[hybrid DFT (HSE06)] RbMoO3(OH) (space group P1): calculated electronic band gap = 4.16 eV
[hybrid DFT (HSE06)] Sr2MgWO6 (space group Fm-3m, no. 225): calculated electronic band gap = 4.34 eV; vs expt.: Sr2MgWO6 (phase not stated): optical gap = 3.6 eV (absorption onset, approximate)
[DFT (r2SCAN)] LuNiSi3 (space group Cmmm, no. 65): calculated electronic band gap = 0.00 eV
[DFT (r2SCAN)] NaMo6Se8 (space group R-3, no. 148): calculated electronic band gap = 0.00 eV
[DFT-PBEsol] NaCaPt2P2 (space group P-6m2): calculated electronic band gap = 0.00 eV
[DD-RSH-CAM with spin-orbit coupling] TlF (space group P4/nmm, no. 129): calculated electronic band gap = 4.23 eV
[hybrid DFT (HSE06)] wurtzite CdS (space group P63mc): calculated electronic band gap = 2.19 eV; vs expt.: band gap = 2.4 eV (greenockite)
[hybrid DFT (HSE06)] CsSnF3 (space group Pnma, no. 62): calculated electronic band gap = 4.73 eV
[hybrid DFT (HSE06)] CuI (space group P3m1, no. 156): calculated electronic band gap = 2.41 eV; vs expt.: CuI (F-43m): band gap = 2.95 eV
[DFT (r2SCAN)] NaHg2 (space group P6/mmm): calculated electronic band gap = 0.00 eV; vs expt.: band gap = 0 eV (hexagonal, a metal, no gap)
[r2SCAN+rVV10] Na3SrAu (space group Cmcm, no. 63): calculated electronic band gap = 0.00 eV
[hybrid DFT (HSE06)] LaPaN2Se (space group I4mm, no. 107): calculated electronic band gap = 2.44 eV
[GW (G0W0@r2SCAN)] Na6MgCH4Cl8 (space group F-43m, no. 216): calculated electronic band gap = 8.42 eV
[hybrid DFT (HSE06)] Li4Cd5V8O27 (space group P3, no. 143): calculated electronic band gap = 2.10 eV
[r2SCAN+rVV10] SnSb2Te3I2 (space group R-3m, no. 166): calculated electronic band gap = 0.72 eV
[hybrid DFT (HSE06)] LiSrAlP2 (space group P3m1, no. 156): calculated electronic band gap = 1.29 eV
[DD-r2SCANH with spin-orbit coupling] AlAsO4 (space group I41md, no. 109): calculated electronic band gap = 4.12 eV
[r2SCAN+rVV10] Cs2KAlBr6 (space group Fm-3m, no. 225): calculated electronic band gap = 3.99 eV
[r2SCAN+rVV10] Cs4Te2Se3S (space group Pc, no. 7): calculated electronic band gap = 1.15 eV
[DFT-PBE] LiNiSi (space group P-3m1, no. 164): calculated electronic band gap = 0.00 eV
[hybrid DFT (HSE06)] LuZnPO (space group P4/nmm, no. 129): calculated electronic band gap = 1.96 eV
[r2SCANh] InAlSiO4 (space group P21/c, no. 14): calculated electronic band gap = 3.29 eV
[r2SCAN+rVV10] Ca3PbSe (space group Pm-3m, no. 221): calculated electronic band gap = 0.15 eV
[DFT (r2SCAN)] Ba3MgGeN4 (space group Pnna, no. 52): calculated electronic band gap = 1.83 eV